First-principles data

AgInTeSe (I212121) / GGA-PBEsol / V/N 30 Å3/atom
Ba2HgAsSb (P21/m, No. 11) / HSE / V/N 37 Å3/atom
NiAs-type ZrTe (P63/mmc) / PET-OMat-S (machine-learned potential) / V/N 24 Å3/atom; vs measured: volume = 22.75 Å³/atom (diffraction)
Cu2HgGeS3Se (Cm, No. 8) / r²SCAN / V/N 21 Å3/atom
Ga6Sn (P4/nbm) / GGA-PBEsol / V/N 19 Å3/atom
Cu2Al (I41/amd) / EAM (force field) / V/N 12 Å3/atom
Ni2BiSbAsP (P21, No. 4) / r²SCAN / V/N 18 Å3/atom
Cd2Hg4Se3S3 (P1, No. 1) / SOGGA11 / V/N 30 Å3/atom